When Cd2SiS4 (space group I-42m) is calculated with SevenNet-0+D3(BJ) (machine-learned potential), the cell volume per atom is 23.9 A^3/atom. We ran HSE12s on Cs₂Hg₃Sn₂S₈ (space group P1̄, #2) and found that its cell volume per atom is 31.7 A^3/atom. We ran r2SCAN+SOC on Mo₂Al₃ (space group C2/m, #12) and found that its cell volume per atom is 15.1 A^3/atom. We ran PET-OMat-S (machine-learned potential) on YCuP₂ (space group I4̄m2, #119) and found that its cell volume per atom is 17.8 A^3/atom. Experiment gives YCuP2 (Cmme) a volume of 17.13 Å³/atom (diffraction). We ran LDA on delta′-niobium nitride (P = 10 GPa) and found that its cell volume per atom is 10.0 A^3/atom. When NbN (P63/mmc) at ambient pressure is measured, the volume is 10.55 Å³/atom (diffraction). When MnAlSn (space group Pnma, #62) (biaxially strained by +0.8% in the (001) plane) is calculated with PBEsol, the cell volume per atom is 15.3 A^3/atom. When Nb₁₀MnRe (space group I4/mmm, #139) is calculated with optB88-vdW, the cell volume per atom is 17.1 A^3/atom. We ran EAM (force field) on ZrAu₆Al (space group P4/mmm, #123) (remark: doubtful: it relaxed to a cell whose proportions differ from the given one's by over 8%) and found that its cell volume per atom is 18.2 A^3/atom. We ran MACE-MPA-0+D3(BJ) (machine-learned potential) on RbCdIrBr₄Cl₂ (space group C2, #5) (biaxially strained by +1.2% in the (100) plane) and found that its cell volume per atom is 32.7 A^3/atom. We ran PBEsol+D3 on Cs₃AuCl₂ (space group I4/mmm, #139) and found that its cell volume per atom is 39.4 A^3/atom. When Ag4SiGeS6 (space group Cm) is calculated with PBEsol, the cell volume per atom is 21.0 A^3/atom. When ordered Hg₀.₄Zn₀.₆S₀.₆Te₀.₄ (space group R3m, #160) is calculated with MACE-MPA-0 (machine-learned potential), the cell volume per atom is 26.5 A^3/atom. When NiAgCu₂ (space group I4̄m2, #119) is calculated with PBEsol, the cell volume per atom is 12.4 A^3/atom. When WP2 (space group Cmc21) (+2% biaxial strain in the (001) plane) is calculated with r2SCAN, the cell volume per atom is 15.2 A^3/atom. Measurements on unstrained WP2 (Cmc21) find a volume of 14.64 Å³/atom (diffraction). When Al₂S₂Se (space group Immm, #71) is calculated with r2SCAN, the cell volume per atom is 19.3 A^3/atom. When MnAgZnIn (space group P4mm, #99) (-0.75% [110] uniaxial strain) is calculated with HSE06 (remark: doubtful: it relaxed to a cell whose proportions differ from the given one's by over 8%), the cell volume per atom is 17.8 A^3/atom.